Calculated properties

compound & space group & system & method & result & experiment \\
\hline
AgCrSe2 & R3m & Rb substituting for Ag, 1 in 7 & SevenNet-0 (machine-learned potential) & substitution energy -1.3 eV & - \\
ZnTe & F-43m & (110) surface, 6.4 Å film & HSE06@PBE & theoretical band gap 2.2 eV & bulk ZnTe (F-43m): band gap = 2.39 eV (2 K) \\